At the r2SCAN+rVV10 level, tetragonal Ba2 La2 Zn13 [I4/mmm] shows an E_form of -0.27 eV per atom.
At the r2SCAN+rVV10 level, monoclinic F2 O4 Pb1 S1 [P2_1/c] shows an E_form of -1.51 eV per atom.
According to r2SCAN+rVV10, Cu3PSeS3 [Pmn21] has an E_form of -0.32 eV per atom.
According to r2SCAN+rVV10, Cs2(S7O22)(SO3) [P1] has an E_form of -1.39 eV per atom.
In the lab, RuSi (phase not stated) shows a formation enthalpy of -84.098 kJ/mol, or -0.43581 eV/atom. At the r2SCANh level, CsCl-type RuSi [Pm-3m] shows an E_form of -0.76 eV per atom.
At the DFT-r2SCAN level, tetragonal Ag2 Al1 La1 Te4 [I-42m] shows an E_form of -0.74 eV per atom.
At the DFT-r2SCAN level, cubic Hf1 Mg6 O8 [Fm-3m] shows an E_form of -3.02 eV per atom.
At the r2SCAN+rVV10 level, orthorhombic C3 Ta2 Zr1 [Immm] shows an E_form of -0.84 eV per atom.
According to DFT-PBEsol, monoclinic Ba3 Be1 O5 [P2_1] has an E_form of -2.41 eV per atom.
According to DFT-r2SCAN, orthorhombic Au1 Mg1 Mn1 Te6 [Pca2_1] has an E_form of -0.34 eV per atom.
According to r2SCAN+rVV10, tetragonal Ga2 Mg1 N4 Si1 [I-42m] has an E_form of -1.03 eV per atom.
According to r2SCAN+U, Ba6Cm2Mo3O18 [P-1] has an E_form of -2.89 eV per atom.
According to DFT-r2SCAN, rhombohedral C4 N1 Zr5 [R-3m] has an E_form of -1.22 eV per atom.
According to r2SCANh, triclinic Ge6 In14 Pt1 S28 [P-1] has an E_form of -0.56 eV per atom.
According to r2SCAN+rVV10, monoclinic F16 Ge3 Mo1 O2 Te3 [C2] has an E_form of -2.27 eV per atom.
At the DFT-r2SCAN level, Pt2Hf7N6 [P63/mmc] shows an E_form of -1.54 eV per atom.
At the DFT-r2SCAN level, La2Te3O12 [C2/c] shows an E_form of -1.87 eV per atom.
As measured, Bi2Se3 (R-3m) has a formation enthalpy of -140.2 kJ/mol. According to vdW-DF-cx, orthorhombic Bi2Se3 [Pnma] has an E_form of -0.37 eV per atom.
At the HSEsol level, Li2SeBr6 [P42/mnm] shows an E_form of -0.76 eV per atom.
Experiment gives Y2Cu2O5 (Pna21) a formation enthalpy of -2210 kJ/mol (powder, 298.15 K). At the DFT-HSE06 level, Y2Cu2O5 [Pnma] shows an E_form of -2.35 eV per atom.
According to DFT-r2SCAN, Na4Mg3CdH12 [P-1] has an E_form of -0.22 eV per atom.
According to DFT-r2SCAN, LaPd2Ge [Pnma] has an E_form of -0.91 eV per atom.
According to DFT-r2SCAN, cubic Co3 Pa3 Sb4 [I-43d] has an E_form of -0.66 eV per atom.
According to DFT (LDA), Ni3Ru2Al6 [Immm] has an E_form of -0.68 eV per atom.